Computed values

Crystal  Space group  Case  Method  Remark  Result  experiment
hexagonal ordered CsZnCl₁.₅Br₁.₅  P-6m2, No. 187  -  GGA-PBE  -  mean electron effective mass 0.37 electron masses  -
rhombohedral TiNbCN  R3m, No. 160  (11-20) surface, d_slab = 7.7 Å  GGA-PBE  -  surface energy 2.86 J/m²  -
tetragonal yttrium oxytelluride  I4/mmm, No. 139  -  r²SCAN  -  lattice constant a 3.925 Å; lattice constant c 12.46 Å  -
chalcopyrite magnesium silicon nitride  I-42d, No. 122  neutral silicon on the nitrogen site (Si(N)), 32-atom supercell  GGA-PBEsol  doubtful  theoretical widest gap near the Fermi level 0.707 eV  undoped MgSiN2 (wurtzite-type superstructure, orthorhombic, Pna21): band gap = 5.6 eV (powder, X-ray absorption and emission spectroscopy)
rhombohedral KInS₂  R-3m, No. 166  (11-20) surface, d_slab = 5.9 Å  PBE0@PBE  -  electron affinity 2.25 eV  -
anatase-type ZrO2  I41/amd  Ti substituting for Zr, 1 in 10  SevenNet-l3i5 (machine-learned potential)  -  substitution energy 1.09 eV  -
monoclinic ordered W₀.₄Mo₀.₆S₀.₆Se₁.₄  Cm, No. 8  neutral tungsten-site vacancy (V(W)) (next to 2 S and 4 Se), 30-site supercell, all Δμ = 0 relative to the elemental phases  PET-OMat-S+D3(BJ) (machine-learned potential)  -  formation energy 4.79 eV  -
rhombohedral SnSb₂Te₄  R-3m, No. 166  atomically thin sheet, 1L nanosheet  DFT-LDA  -  formation energy -0.11 eV per atom  -
orthorhombic Ta₂WCN₂  Amm2, No. 38  (010) surface, d_slab = 7.3 Å  vdW-DF  -  work function 4.13 eV  -
alpha-NiS  P63/mmc  (11-20) surface, 6.8 Å film  r²SCAN  -  density of states within about 0.4 eV of the Fermi level 0.937 states/eV per atom  -
orthorhombic PdNiGeSi  Pmc2₁, No. 26  -  GGA-PBEsol  doubtful: it includes the strain energy of another functional's geometry  formation energy -0.49 eV per atom  -
monoclinic Al₅InAs₅P  Cm, No. 8  -  PBEsol+D3  doubtful: it includes the strain energy of another functional's geometry  energy of mixing from In6As5P and Al6As5P in the Cm structure 3.389 meV/atom  -